K2FeP2O7 [P-42_1m, No. 113]
functional: r2SCAN
net magnetic moment μ: 0.00 μB/atom

C15 ThMg2
functional: PET-OMat-S (machine-learned potential)
volume: 26.1 Å^3/atom
lab value: volume 26.23 Å³/atom (diffraction)

In5AlP4As2 [P3m1, No. 156], -3% biaxial strain in the (0001) plane
functional: GFN1-xTB (tight binding)
volume: 24.8 Å^3/atom

CdTiSb2 [P3m1, No. 156]
functional: SCAN
avg. Fermi velocity vF: 2.222 10⁵ m/s

KAgBr2 [P-3m1, No. 164]
functional: LAK
average electron effective mass: 0.33 m₀

FeBr2, 2D form, +1% biaxial strain in its plane
functional: MACE-MPA-0 (machine-learned potential)
remark: without LO-TO splitting
maximum zone-center phonon frequency (no LO-TO splitting): 195 cm^-1

Ge2Si5C5 [Cm, No. 8], at 3 GPa
functional: PBE
calculated band gap: 0.00 eV

TiO2 [P4_2/nmc, No. 137], at 8 GPa
functional: CHGNet 0.3.0 (machine-learned potential)
volume: 9.8 Å^3/atom
lab value: TiO2 (P42/mnm) at ambient pressure: volume 10.39 Å³/atom (diffraction)

InAl2GaN3Sb [P1, No. 1]
functional: PBEsol
density of states N(E) averaged over approximately EF ± 0.4 eV: 0.145 states/eV per atom

CoCu [P-6m2, No. 187], -0.8% biaxial strain in the (11-20) plane
functional: PBEsol
density of states N(E) averaged over approximately EF ± 0.2 eV: 1.061 states/eV per atom
avg. Fermi velocity vF: 3.082 10⁵ m/s
DOS spin polarization near EF: -67.61 %
largest atomic spin magnetic moment: 1.599 Bohr magnetons
ΔE vs. the undeformed cell: 1.439 meV atom⁻¹
direction-averaged in-plane stress σip (positive for tension): -2.342 GPa

rhombohedral KNbO3 [R3m], -1% biaxial strain in the (0001) plane
functional: SCAN
average electron effective mass: 0.74 m₀

GaSc3N4 [Imma, No. 74]
functional: PET-OMat-S (machine-learned potential)
formation enthalpy: -1.45 eV atom⁻¹

Ba3NiGaO6 [R-3c]
functional: r2SCAN
net magnetic moment μ: 0.09 μB/atom

CsCl-type RuSi [Pm-3m, No. 221], +3.6% shear strain between [001] and [110]
functional: r2SCAN
remark: without LO-TO splitting
maximum zone-center phonon frequency (no LO-TO splitting): 281 cm^-1

GeSi3O8 [Cmmm, No. 65], -0.8% biaxial strain in the (001) plane
functional: TPSS
volume: 8.3 Å^3/atom

Co5Cu3 [P-6m2, No. 187], -1.2% biaxial strain in the (0001) plane
functional: PBE
lattice parameter a: 2.485 Å
cell parameter along the c axis: 16.70 Å
theoretical density: 9.025 g/cm3
avg. NN distance rNN: 2.474 Å
shortest Cu nearest-neighbour distance: 2.485 Å
distance from Cu to its farthest first-shell neighbor: 2.597 Å